Simulation summary

According to AM05, the (100) face of beta-ZrSi (9.3 Å thick film) has a DOS within ~0.2 eV of E_F of 0.721 states/eV per atom.
At the DFT (PBEsol) level, S substituting for As (site 1 of 2) in InAl4As2Sb3 (R3m) (12.5% S) (remark: doubtful: the moment doesn't fit the electron count, so bands are partly filled on this k-mesh) shows a M_tot per cell of 0.544 μB and a largest local spin magnetic moment μ_spin of 0.044 μB.
According to DFT (PBEsol), Rb2TeAt6 (I4/m) has a heat of formation of -0.83 eV atom⁻¹.
At the r2SCAN meta-GGA level, C (Fd3̄m, #227) shows a longitudinal sound speed in the polycrystalline material of 18.30 km s⁻¹, a shear sound speed (polycrystalline) of 12.46 km s⁻¹ and a θ_D from the mean sound velocity of 2270 K. As measured, it has a longitudinal speed of sound of 17.5 km/s (diamond), a transverse speed of sound of 12300 m/s (diamond) and a Debye temperature of 1860 K (diamond, 3-layer polytype, calorimetric, fitted where Cm = half of 3R).
At the HSE06 hybrid DFT level, Sc-site Pb (Pb_Sc) in SrSc₂O₄ (Cmcm, #63) (on 1 of 12 sublattice sites) shows an energy of substitution of 8.24 eV.
According to r2SCAN meta-GGA, the (100) surface of SrMg2O3 (Immm) (10.0 Å film) has a conduction band minimum below the vacuum level of 1.76 eV.
According to HSE06 hybrid DFT, a neutral In-on-Cr antisite in CrIn2Se4 (Imma) (28-atom cell, from the pure elements) (remark: doubtful: it includes the strain energy of another functional's geometry) has a ΔE_f of 0.89 eV.
According to r²SCAN+rVV10, Ni-site Co (Co_Ni) in ScRhNiZn (F4̄3m, #216) (on 1 of 8 sublattice sites) has an energy of substitution of 0.43 eV.
According to MS0, Cu₂HgSiSeSTe₂ (Cm, #8) (remark: doubtful) has a directional harmonic mean hole mass ⟨1/m_h*⟩⁻¹ of 0.221 m_0.
According to DFT-LDA, Ti₆Mo₃WRh₂ (I4mm, #107) (remark: doubtful: it includes the strain energy of another functional's geometry) has a heat of formation of -0.35 eV atom⁻¹.
At the r²SCAN+D3(BJ) level, Sr3Ag2Zn2P4 (P-3m1) shows a DOS within ~0.4 eV of E_F of 0.067 states/eV per atom.
According to optB86b-vdW, a neutral interstitial H atom (Hᵢ) in La₂Pt₄GaAl₃ (P4̄m2, #115) (40-atom simulation cell, with respect to the elemental phases) (remark: doubtful: it includes the strain energy of another functional's geometry) has a ΔE_f of 0.00 eV.
At the MACE-MPA-0 (machine-learned potential) level, the (110) face of FeRhAl₂ (P4/mmm, #123) (4.1 Å thick film) shows a surface formation energy of 1.85 J/m2.
According to MGGAC, Sn-site Mo (Mo_Sn) in SnS₂ (Fd3̄m, #227) (on 1 of 16 sublattice sites) has a M_tot per cell of 2.011 μB and a largest local spin magnetic moment μ_spin of 1.661 μB.
According to vdW-DF-C09, a neutral Ga vacancy (V_Ga) (site 1 of 5) in InGa₅P₄As₂ (Pm, #6) (24-atom simulation cell, with respect to the elemental phases) (remark: doubtful: it includes the strain energy of another functional's geometry) has a ΔE_f of 3.46 eV.
According to HSE06 hybrid DFT, Mg substituting for Ba in cubic BaZrO3 (Pm-3m) (1 in 8) (remark: doubtful: it includes the strain energy of another functional's geometry) has an energy of substitution of 2.60 eV.
At the WC level, KCO₂H (Cmcm, #63) (remark: doubtful: it includes the strain energy of another functional's geometry) shows a heat of formation of -1.32 eV atom⁻¹. In the lab, KCO2H (Cmcm) shows a formation enthalpy of -679.7 kJ/mol (298.15 K, critically evaluated thermochemical data).
At the r2SCAN meta-GGA level, the (001) face of La₅PSe₄ (I4/mmm, #139) (15.0 Å thick film) shows an average nearest-neighbor distance ⟨d_NN⟩ of 2.974 Å, a film thickness (nucleus to nucleus) of 12.43 Å and a closest atom–atom distance of 2.920 Å.
At the DFT-LDA level, the (110) face of rock-salt RuH (11.2 Å thick film) shows a work function φ of 4.69 eV.
At the vdW-DF-cx level, a neutral O vacancy (V_O) (next to 1 Cd, 2 In and 1 Mg) in MgCdIn₄O₈ (C2/m, #12) (28-atom simulation cell, with respect to the elemental phases) (remark: doubtful: it includes the strain energy of another functional's geometry) shows a ΔE_f of 3.40 eV.
At the HSE06 hybrid DFT level, Ge-site Si (Si_Ge) in YGeS (I4/mmm, #139) (on 1 of 10 sublattice sites) shows a DOS within ~0.4 eV of E_F of 0.280 states/eV per atom.
According to HSE06 hybrid DFT, ScMn3S4 (Pm-3m) (remark: not the ground state) has a net magnetization of 1.75 μB/atom.
At the r²SCAN+SOC level, a neutral Zr vacancy (V_Zr) in a sheet of Zr₂TaSe₆ (36-atom host supercell) shows a DOS within ~0.4 eV of E_F of 0.102 states/eV per atom.
According to DFT (PBEsol), NbMoO₅ (P4/nmm, #129) has a heat of formation of -2.33 eV atom⁻¹.